We ran rev-vdW-DF2 on octahydridosilsesquioxane (Si2O3H2) (space group R-3) and found that its cell volume per atom is 12.4 Å³ per atom. When Si2O3H2 (R-3) is measured, the volume is 12.79 Å³/atom (100 K, diffraction).

We ran DFT (r2SCAN) on Hf4CoNi3Ge4 (hafnium cobalt nickel germanide) (space group I-42m, No. 121) and found that its cell volume per atom is 15.2 Å³ per atom.

We ran SOGGA11 on Rh4CuAl5 (space group P4/mmm) (+1.2% biaxial strain in the (001) plane) and found that its cell volume per atom is 13.7 Å³ per atom.

When NaNbSe2 (space group P-6m2) is calculated with HISS+SOC, the cell volume per atom is 20.2 Å³ per atom. In the lab, NaNbSe2 (P63/mmc) shows a volume of 20.10 Å³/atom (diffraction).

We ran MACE-MPA-0 (machine-learned potential) on L10 PdAu and found that its cell volume per atom is 16.8 Å³ per atom.

We ran DFT (r2SCAN) on MgSc3O (magnesium scandium oxide) (space group Cmcm, No. 63) and found that its cell volume per atom is 18.5 Å³ per atom.

We ran DFT (PBEsol) on Li3CrO3H3 (space group R3) and found that its cell volume per atom is 8.9 Å³ per atom.

When the Ca-Zn-Ga compound CaZn2Ga (space group R-3m, No. 166) is calculated with optB86b-vdW, the cell volume per atom is 20.5 Å³ per atom.